First-principles data

Q: What does MACE-MPA-0 (machine-learned potential) give for BCePRu2 in Cmcm?
A: The incompressibility is 173 GPa.

Q: What does SevenNet-l3i5+D3(BJ) (machine-learned potential) give for BrC5Cl3OS in P21/c?
A: The incompressibility is 6 GPa.

Task: estimate the r²SCAN result for Ga6LiNi in P4/mmm.
Answer: incompressibility 71 GPa

Measurements on ZnS (P63mc) find a bulk modulus of 76 GPa (single crystal).
Q: What does PET-OMat-S (machine-learned potential) give for wurtzite ZnS in P63mc?
A: The incompressibility is 73 GPa.

Task: estimate the MACE-MPA-0 (machine-learned potential) result for Hg3S5Se2Zn4 in R3m.
Answer: incompressibility 53 GPa

Q: What does Stillinger-Weber (force field) give for Hg5STe4 in Imm2?
A: The incompressibility is 47 GPa.

Q: What does PET-OMat-S (machine-learned potential) give for Al3Cd2Rh in R-3m (at 10 GPa)?
A: The incompressibility is 138 GPa.

Task: estimate the PET-OMat-S (machine-learned potential) result for CaIrLaPt in Amm2.
Answer: incompressibility 72 GPa

Task: estimate the r²SCAN result for Ni2O6TaY in R3 (on the lattice of ScNi2TaO6).
Answer: incompressibility 209 GPa

Task: estimate the r²SCAN+D3(BJ) result for HfSSe in P2.
Answer: incompressibility 21 GPa

Task: estimate the PBEsol result for AuOs2Y3 in P4/mmm.
Answer: incompressibility 121 GPa

Q: What does PET-MAD-S 1.6 (machine-learned potential) give for CsF6LiZr in P312?
A: The incompressibility is 27 GPa.

Task: estimate the MACE-MPA-0 (machine-learned potential) result for CNNb2V2 in P3m1.
Answer: incompressibility 250 GPa

Task: estimate the PET-OMAD-S (machine-learned potential) result for BCdLiN2 in I-4m2.
Answer: incompressibility 79 GPa

Q: What does PET-OMat-S (machine-learned potential) give for Cr2Mo3 in P4/mmm?
A: The incompressibility is 235 GPa.

Q: What does PBEsol give for Al5GaIr6 in Cmmm?
A: The incompressibility is 247 GPa.

Task: estimate the rigid-ion Morse (force field) result for BaAl2ZrO6 in P21/c.
Answer: incompressibility 145 GPa

Q: What does MACE-MPA-0 (machine-learned potential) give for Ba3Sc2ZrO9 in P-3m1?
A: The incompressibility is 122 GPa.

Q: What does PET-OMat-S (machine-learned potential) give for Ni5Pt3 in I-4m2?
A: The incompressibility is 209 GPa.

Task: estimate the PET-OMAD-S (machine-learned potential) result for Ge3Pb5Sn8 in Pm.
Answer: incompressibility 38 GPa

Task: estimate the SevenNet-l3i5 (machine-learned potential) result for MnSbSr in P4/nmm (at 4.5 GPa).
Answer: incompressibility 45 GPa

Task: estimate the r²SCAN result for Ge2MgRh2Y in P-3m1.
Answer: incompressibility 116 GPa

Task: estimate the PBEsol result for GeIrTa in P-42m.
Answer: incompressibility 198 GPa

Task: estimate the r²SCAN result for AgLaO2 in R-3m.
Answer: incompressibility 100 GPa